We ran r²SCAN+rVV10 on BiSr4LiNaAsTe2 (Pmmn, orthorhombic) and found that its bulk elastic modulus is 35 GPa.
We ran DFT (PBEsol) on Zr7Ba6CsO21 (R-3, rhombohedral) and found that its bulk elastic modulus is 159 GPa.
We ran r2SCAN meta-GGA on UTh2Sm2O10 (R-3m, rhombohedral) and found that its bulk elastic modulus is 184 GPa.
We ran r2SCAN meta-GGA on Al2InN3 (Cmc2_1, orthorhombic) and found that its bulk elastic modulus is 186 GPa.
We ran r2SCAN meta-GGA on Ba3LaBC25F5 (P3) and found that its bulk elastic modulus is 117 GPa.
When Nd7CO10 (P-1, triclinic) is calculated with r2SCAN meta-GGA, the bulk elastic modulus is 126 GPa.
When Ga2Te5 (I4/m) is calculated with r²SCAN+rVV10, the bulk elastic modulus is 24 GPa.
When LiNi3Al2 (P-3m1) is calculated with r2SCAN meta-GGA, the bulk elastic modulus is 140 GPa.
We ran r2SCAN meta-GGA on MgCa6O7 (R-3, rhombohedral) and found that its bulk elastic modulus is 121 GPa.
We ran r2SCAN meta-GGA on Zn3Ir4Ti (Im-3m, cubic) and found that its bulk elastic modulus is 240 GPa.
We ran r2SCAN meta-GGA on ordered Zr0.5Ti0.5N (P6_3/mmc, hexagonal) and found that its bulk elastic modulus is 260 GPa.
We ran r2SCAN meta-GGA on Th6GaBaN4 (P4/mmm, tetragonal) and found that its bulk elastic modulus is 85 GPa.
When Cs2Mo6Te3Se3 (P-6) is calculated with r²SCAN+rVV10, the bulk elastic modulus is 33 GPa.
When RuNi4La (Cmmm, orthorhombic) is calculated with r2SCAN meta-GGA, the bulk elastic modulus is 142 GPa.
When Sr2Mo6O3H2S5 (P2_1/m, monoclinic) is calculated with DFT (PBEsol), the bulk elastic modulus is 28 GPa.
When Sn4LiSe8 (F-43m, cubic) is calculated with r2SCAN meta-GGA, the bulk elastic modulus is 40 GPa.
When OsNi21O22 (P-1, triclinic) is calculated with r²SCAN+U, the bulk elastic modulus is 214 GPa.
When CdZn3As2Cl2 (Pmc21) is calculated with r²SCAN+rVV10, the bulk elastic modulus is 37 GPa.
When ReScMgN4 (R3, rhombohedral) is calculated with r2SCAN meta-GGA, the bulk elastic modulus is 67 GPa.
We ran r²SCAN+U on zircon-type VYO4 and found that its bulk elastic modulus is 139 GPa. In the lab, it shows a bulk modulus of 130 GPa (powder, high-pressure X-ray diffraction in nitrogen).
When ordered Mg0.25Cd0.5Zn0.25O (Imma, orthorhombic) is calculated with r2SCAN meta-GGA, the bulk elastic modulus is 161 GPa.
When Cu13O14 (P-1, triclinic) is calculated with r²SCAN+U+rVV10, the bulk elastic modulus is 131 GPa.
When FrDySe2 (R-3m) is calculated with r²SCAN+rVV10, the bulk elastic modulus is 41 GPa.
When Pb5Na2Cl12 (C2/m, monoclinic) is calculated with r²SCAN+rVV10, the bulk elastic modulus is 33 GPa.
When Bi3Sr4Ba4SbTe2 (C2, monoclinic) is calculated with r²SCAN+rVV10, the bulk elastic modulus is 31 GPa.
We ran r2SCAN meta-GGA on Al3SiCN3 (Cmc2_1, orthorhombic) and found that its bulk elastic modulus is 212 GPa.
We ran r2SCAN meta-GGA on InZr3C (Pm-3m, cubic) and found that its bulk elastic modulus is 139 GPa.
When Mo2HgTe4 (P-3m1, trigonal) is calculated with r²SCAN+rVV10, the bulk elastic modulus is 36 GPa.
When Hf2Zr3Nb3N8 (Im-3m) is calculated with r2SCAN meta-GGA, the bulk elastic modulus is 289 GPa.
We ran r2SCAN meta-GGA on MoSi2O7 (Cc, monoclinic) and found that its bulk elastic modulus is 20 GPa.
When Ti3C2As (R-3m, rhombohedral) is calculated with r2SCAN meta-GGA, the bulk elastic modulus is 203 GPa.
When SnAlCuS4 (I-4, tetragonal) is calculated with r2SCAN meta-GGA, the bulk elastic modulus is 45 GPa.